Ca₂AuSi in Fm3̄m was studied in r2SCAN, where its V/N equals 23.3 Å³/atom.
Within HSE12, inverse Heusler Mn₂FeGa in F4̄3m (remark: doubtful) is found to have a V/N of 15.6 Å³/atom.
Pd₇Ag in Fm3̄m was studied in rev-vdW-DF2, where its V/N equals 15.2 Å³/atom.
Within PBEsol+SOC, ScAl₂Si in I4̄m2 is found to have a V/N of 16.2 Å³/atom.
Within OFR2, MoNi₃ in Pm3̄n is found to have a V/N of 11.7 Å³/atom. As measured, MoNi3 (Pmmn) has a volume of 11.90 Å³/atom (diffraction).
Within r2SCAN, α-silver aluminate (pressure: 12 GPa) is found to have a V/N of 10.3 Å³/atom. Experimentally, AgAlO2 (P63/mmc) at ambient pressure has a volume of 11.09 Å³/atom (diffraction).
Lu₃GaInN₅ in Imm2 was studied in PBEsol, where its V/N equals 12.4 Å³/atom.
ordered In₀.₂₅Ga₀.₇₅N in P4̄m2 (uniaxial strain ∥ [100]: +2.25%) was studied in PET-OMat-S+D3(BJ) (machine-learned potential), where its V/N equals 12.6 Å³/atom.
zinc-blende InP in F-43m was studied in TM, where its V/N equals 25.4 Å³/atom. Experimentally, it has a volume of 25.41 Å³/atom (diffraction).
Within mBEEF, ordered Hf₁.₅Ti₀.₅Pd in P4mm is found to have a V/N of 18.0 Å³/atom.
Within SCAN, La₂ScAu in P4mm (remark: doubtful: it relaxed to a cell whose proportions differ from the given one's by over 8%) is found to have a V/N of 28.5 Å³/atom.
NbRh₃ in Pm3̄m (biaxially strained by -3% in the (110) plane) was studied in HSE12, where its V/N equals 13.6 Å³/atom. Experiment gives unstrained NbRh3 (Pm-3m) a volume of 14.43 Å³/atom (diffraction).